DFT results

BaGeSi3O9 [P-6c2] by r²SCAN => crystal density 4.03 g/cm3, E$_{hull}$ (compound itself excluded from the hull) -17 meV per atom, cohesive energy 6.12 eV per atom
Ir/Co$_1$/Ni$_3$/Co$_1$/Pd$_1$/Zn$_1$ stack under −1.6% strain by spin-polarised PBEsol => surface work function 4.55 eV
HfTa [No. 221], (100) surface by GGA-PBE => specific surface energy 1.85 J m-2
Ba$_3$PtO [No. 63], (110) surface by r2SCAN+rVV10 => specific surface energy 0.41 J m-2
NaIrSe$_2$ [No. 166] by r²SCAN => calculated bandgap energy 1.07 eV
BAs:Be ([Be] = 10^19 cm⁻³, growth temperature 900 °C, anion share 0) by HSE (25% exact exchange, 33% in cubic BN) defect energies in mass action (remark: in holes, at the solubility limit) => log10 of the doping limit in cm⁻³ 19.08
PbVO$_3$Cl [No. 62], (100) surface by HSE06, with the vacuum from r2SCAN+rVV10 => ionisation potential at the HSE06 level 6.87 eV, hybrid-functional (HSE06) electron affinity at the most stable facet 3.70 eV
Cd in Al10Ga26N36 by VASP (PBE) => level position in the gap, E$_t$ − E$_{VBM}$ 0.5102 eV, log₁₀ of the hole capture rate constant -7.36 cm³/s, peak temperature in the DLTS spectrum 262 K, electron radiative capture coefficient 1.52 10⁻¹³ cm³/s
PbMgI$_4$ [No. 10] by r2SCAN+rVV10 => cell volume per atom 38.5 A^3/atom
AcPdCu$_4$ [No. 65] by r²SCAN => cell volume per atom 16.6 A^3/atom
ZnTe:Li ([Li] = 10^19.5 cm⁻³, growth temperature 1000 °C, anion share 0.8) by VASP (PBEsol with hybrid band edges) => log10 of the p-type carrier density in 1/cm³ 18.56, thermal ionisation energy of the acceptor 0.0447 eV, log10 of the solubility limit in cm⁻³ 21.08, dopant chemical potential relative to saturation -0.284 eV
RbBa$_2$Pt [No. 156], (0001) surface by r2SCAN+rVV10 => specific surface energy 0.18 J m-2
ZrBiH [No. 129] by r2SCAN+rVV10 => formation energy per atom -0.50 eV per atom
Y$_2$BiO$_2$ [No. 139] by r²SCAN => crystal density 6.89 g/cm3, E$_{hull}$ (compound itself excluded from the hull) -62 meV per atom, cohesive energy 6.18 eV per atom, electronic density of states at the Fermi level N(E$_F$) 0.12 per eV per atom
ErCuHg$_2$ [No. 216] by GGA-PBEsol => crystal density 13.61 g/cm3, electronic density of states at the Fermi level N(E$_F$) 0.34 per eV per atom
ScHfOs$_2$ [No. 225], (311) surface by r²SCAN => workfunction 3.53 eV
sulvanite Cu$_3$NbTe$_4$ [No. 215] by r2SCAN+rVV10 => cell volume per atom 25.7 A^3/atom
D022 TaGa$_3$ by r²SCAN => magnetic moment 0.00 μ_B/atom
NaHf$_4$Tc$_3$Au$_2$ [No. 123], (001) surface, different surface termination by r²SCAN => specific surface energy 0.73 J m-2
Ti$_4$B$_8$H [No. 42], ISPIN = 1 by r²SCAN => cell volume per atom 8.0 A^3/atom
KSrVO$_4$ [No. 62] by r²SCAN => cell volume per atom 15.4 A^3/atom [measured: volume = 15.30 Å³/atom (diffraction)]
CaScPt [No. 139] by r²SCAN => cell volume per atom 24.0 A^3/atom
Sr in a 4 nm thick Ga$_{19}$In$_{17}$N$_{36}$ layer by VASP (PBE+U) => level position in the gap, E$_t$ − E$_{VBM}$ 0.7518 eV, decimal logarithm of the non-radiative Shockley–Read–Hall lifetime -8.40 s, IQE at 1000 A/cm² 27.5 %
H|Ge1Si1|Cl at −1% strain with 15×10¹² holes per cm² by VASP (PBE, rigid bands) => Stark shift of the band gap 23 meV